HSE run on CuLa4LiO8 (Cmmm) finished: computed least direct gap = 2.81 eV, density = 6.91 g/cm³, energy above competing phases = 14 meV/atom
HSE run on Ag3AsI6 (P-3) finished: computed least direct gap = 2.30 eV
HSE run on RbHSe (P21/m) finished: computed least direct gap = 3.64 eV
HSE06+D3 run on MoWTe4 (P-6m2) finished: computed least direct gap = 1.33 eV, computed band gap with spin-orbit coupling = 0.72 eV, density = 9.52 g/cm³, energy above competing phases = 2 meV/atom
HSE run on Cs2PoSeS (C2/m) finished: computed least direct gap = 1.23 eV, computed band gap with spin-orbit coupling = 1.53 eV
HSE run on CsClF2 (P4/mmm) finished: computed least direct gap = 4.96 eV
HSE run on TcOF5 (Pna2_1) finished: computed least direct gap = 3.74 eV
r²SCAN run on RbSnCO3F (Cm) finished: computed least direct gap = 4.24 eV
HSE run on Ti2ZrO6 (P-31m) finished: computed least direct gap = 4.51 eV
HSE run on AlCs2H5 (I4mm) finished: computed least direct gap = 2.62 eV
HSE run on CrAuTeSe (R3m) finished: computed least direct gap = 1.53 eV
HSE run on SnCrCu2S4 (I-42m) finished: computed least direct gap = 1.35 eV
HSE run on SnYSbO6 (P4_2nm) finished: computed least direct gap = 3.45 eV, computed band gap with spin-orbit coupling = 3.46 eV, density = 6.18 g/cm³, energy above competing phases = 68 meV/atom
HSE run on CsHS (P4/nmm) finished: computed least direct gap = 4.14 eV
HSE run on Cs3NaGe4 (Cmcm) finished: computed least direct gap = 1.78 eV
HSE run on AuSbTe (Pc) finished: computed least direct gap = 0.92 eV
HSE run on ScOI (Pmmn) finished: computed least direct gap = 3.37 eV
HSE run on K2TiS3 (Cmcm) finished: computed least direct gap = 2.16 eV, density = 2.29 g/cm³, energy above competing phases = -33 meV/atom
HSE run on Cd2Sr5Se7 (C2/m) finished: computed least direct gap = 2.66 eV
HSE run on W2Be3Ca3O12 (Ia-3d) finished: computed least direct gap = 4.72 eV, computed band gap with spin-orbit coupling = 4.58 eV
HSE run on Ba2O2F2 (C2/m) finished: computed least direct gap = 4.48 eV
HSE run on Au7Ag9S8 (R-3m) finished: computed least direct gap = 1.77 eV, computed band gap with spin-orbit coupling = 1.73 eV
HSE run on HgCdS2 (R-3m) finished: computed least direct gap = 1.83 eV
r2SCAN+rVV10 run on Ge2OF2 (P-1) finished: computed least direct gap = 3.65 eV
HSE run on Sn2InCuP4 (I-4) finished: computed least direct gap = 0.97 eV
HSE run on SiI2 (P-3m1) finished: computed least direct gap = 2.19 eV
HSE run on Lu2O2S (P-3m1) finished: computed least direct gap = 4.20 eV, density = 8.87 g/cm³; vs measured: optical gap = 4.48 eV (at an unstated temperature, by diffuse reflectance, on a powder), density = 8.9 g/cm³
r2SCAN+rVV10 run on SnRbIBr2 (P4/mbm) finished: computed least direct gap = 0.58 eV
HSE run on CuCl (P4_2/ncm) finished: computed least direct gap = 3.76 eV; vs measured: CuCl (F-43m): band gap = 3.31 eV
HSE run on KMgPO4 (Pna21) finished: computed least direct gap = 6.49 eV
HSE run on La3AgSnS7 (P63) finished: computed least direct gap = 3.08 eV
HSE run on ScCdLiO3 (Imm2) finished: computed least direct gap = 4.42 eV, density = 5.14 g/cm³